How well do first-principles methods describe AlAsO4 (P3221)?

### Lattice constant c
| source | value | notes |
|---|---|---|
| DFT (PBE) | 11.48 Å | calculated |
| DFT (PBEsol) | 11.33 Å | calculated |
| expt. | 11.24 Å | hexagonal |
| expt. | 11.23 Å | trigonal |
| expt. | 11.228 Å | low-quartz type, single crystal, 300 K, single-crystal X-ray diffraction |

### Bulk modulus
| source | value | notes |
|---|---|---|
| SevenNet-l3i5 (machine-learned potential) | 30.7 GPa | calculated |
| r2SCAN meta-GGA | 34 GPa | calculated |
| DFT (PBEsol) | 30.19 GPa | calculated |
| expt. | 36 GPa | low-quartz type, single crystal, single-crystal X-ray diffraction in diamond-anvil cell |

### Lattice constant a
| source | value | notes |
|---|---|---|
| DFT (PBE) | 5.137 Å | calculated |
| DFT (PBEsol) | 5.05 Å | calculated |
| expt. | 5.028 Å | low-quartz type, single crystal, 300 K, single-crystal X-ray diffraction |

### Density
| source | value | notes |
|---|---|---|
| r2SCAN meta-GGA | 3.33 g/cm³ | calculated |
| DFT (PBEsol) | 3.304 g/cm³ | calculated |
| DFT (PBE) | 3.15 g/cm³ | calculated |
| expt. | 3.359 g/cm³ | trigonal |
| expt. | 3.25 g/cm³ | trigonal, 298 K |
| expt. | 3.32 g/cm³ | alarsite |

### Formation energy
| source | value | notes |
|---|---|---|
| PBE+D3(BJ) | -1.849 eV/atom | calculated |
| SevenNet-l3i5 (machine-learned potential) | -1.976 eV/atom | calculated |
| DFT (PBEsol) | -2.033 eV/atom | calculated |
| SevenNet-l3i5+D3(BJ) (machine-learned potential) | -1.988 eV/atom | calculated |
| DFT (PBE) | -1.906 eV/atom | calculated |
| rSCAN | -2.228 eV/atom | calculated |
| r2SCAN meta-GGA | -2.175 eV/atom | calculated |
| expt. | -1431.1 kJ/mol, or -2.4721 eV/atom | formation enthalpy, 298.15 K |

### Volume
| source | value | notes |
|---|---|---|
| DFT (PBEsol) | 13.9 Å³/atom | calculated |
| rSCAN | 13.72 Å³/atom | calculated |
| PBE+D3(BJ) | 13.42 Å³/atom | calculated |
| SevenNet-l3i5+D3(BJ) (machine-learned potential) | 13.69 Å³/atom | calculated |
| DFT (PBE) | 14.58 Å³/atom | calculated |
| r2SCAN meta-GGA | 13.77 Å³/atom | calculated |
| SevenNet-l3i5 (machine-learned potential) | 14.5 Å³/atom | calculated |
| expt. | 13.61 Å³/atom | 173 K, diffraction |
| expt. | 13.68 Å³/atom | diffraction |